Simulation summary

crystal; space group; theory; remark; bulk elastic modulus [GPa]; experimental value
chalcopyrite GaAgTe₂; -; MACE-MPA-0 (machine-learned potential); -; 37; bulk modulus = 41.2 GPa (by x-ray diffraction under pressure, on a powder)
MnMgCl2Br2; C2/m; rVV10; -; 23; -
PtNiCu2Al4; Pmmm; PET-OMat-S (machine-learned potential); -; 140; -
Al₂Cu₂Co; Imm2, orthorhombic; EAM (force field); doubtful: it relaxed to a cell whose proportions differ from the given one's by over 8%; 89; -